Calculated properties

WTiO4 [I41md] by PBEsol → mean atomic volume 10.8 Å^3/atom
TeO2Br2 [P4/mmm] by PBEsol → E_form -0.52 eV per atom
Al2SbAsS6Se2 [P1] by HSE06 → E_form -0.48 eV per atom
Magnéli phase V9O17 by sX-LDA → maximum site-projected spin moment 1.878 Bohr magnetons
InGaTi5Sb7 [R3m] by PBEsol → mean atomic volume 24.6 Å^3/atom
Cr2Co3 [I4/mmm], at 5 GPa by r2SCAN (remark: doubtful) → spin polarisation in the vicinity of the Fermi level -12.15 %, maximum site-projected spin moment 1.482 Bohr magnetons
oxygen difluoride (OF2) [Fm-3m] by rev-vdW-DF2 → mean atomic volume 9.9 Å^3/atom
URuB4 [Cmmm] by PBEsol → mean atomic volume 9.8 Å^3/atom
ordered Mg0.25Hg0.5Zn0.25Te [R3m], ordering with R3m symmetry, 40% of pairs unlike by PBEsol → mean atomic volume 32.6 Å^3/atom
Ti2TaC [P63/mmc], under 15 GPa by r2SCAN → density of electronic states g(E) within roughly 0.2 eV on either side of the Fermi level 0.786 states/eV per atom
ordered Zn0.6Hg0.4S0.8Te0.2 [Imm2], under biaxial strain of +0.8% in the (001) plane by r2SCAN → calculated band gap 0.26 eV
Hf3Mn2Ag [P4/mmm] by HSEsol → calculated band gap 0.00 eV
CaTaNbFe3 [I4/mmm], with the lattice vectors of CaTaNbRu3 by HSE06 → magnetic moment per atom 1.08 μ_B/atom
AuAlS2 [P42/m] by WC (remark: doubtful: it relaxed to a cell whose proportions differ from the given one's by over 8%) → calculated lowest direct band-gap energy E_dir 3.413 eV
C6HBr2N3O6 [C2], under 1.5 GPa by r2SCAN+D3(BJ) → mean atomic volume 12.8 Å^3/atom; vs measured: C6HBr2N3O6 (C2) at ambient pressure: volume 14.61 Å³/atom (296 K, diffraction)
lutetium digermanate (Lu2Ge2O7) [P43212] by vdW-DF-cx (remark: doubtful: it includes the strain energy of another functional's geometry) → E_form -2.68 eV per atom
ordered Ga0.5Al0.5Se [P-6m2], with the lattice vectors of GaAlTe2 by r2SCAN+D3(BJ) → elastic stiffness c33 2.34 GPa, elastic stiffness c44 5.38 GPa, polycrystalline Poisson's ratio ν (Hill average) 0.029
CdClI [P21/m], +2.4% uniaxial deformation along [001] by LDA → hole effective mass mh* harmonically averaged over directions 0.696 m_e
barium zirconium oxide (BaZrO3) [Pm-3m], with the lattice vectors of BaNpO3 by PBEsol → polycrystalline Poisson's ratio ν (Hill average) 0.185, longitudinal acoustic velocity (polycrystalline average) 5.698 km/s, aggregate shear-wave velocity VS 3.544 km/s, elastic-constant Debye temperature TD 455.4 K; vs measured: unstrained BaZrO3 (Pm-3m): Poisson's ratio 0.31, Debye temperature 544 K (from elastic constants, ultrasonic pulse echo)
Ba2CoAuN2 [Pmmm] by r2SCAN → magnetic moment per atom 0.00 μ_B/atom
Ag3InP2O8 [C2/m], under biaxial strain of +1.5% in the (001) plane by HSE06 → conduction-band effective mass 0.42 m_e
ordered SrSe0.5Te0.5 [P4/nmm] by r2SCAN → mean atomic volume 39.9 Å^3/atom
La6Zn4CdSi [Cmmm] by PET-MAD-S 1.6 (machine-learned potential) → K0 49 GPa
MgB2S4 [I4/m] by PBEsol → E_form -0.67 eV per atom